Benchmark for SrCr10O15 (Cmce)

Volume
- calculated, r2SCAN: 10.36 Å³/atom
- calculated, r2SCAN+U: 10.48 Å³/atom
- expt.: 10.18 Å³/atom (diffraction)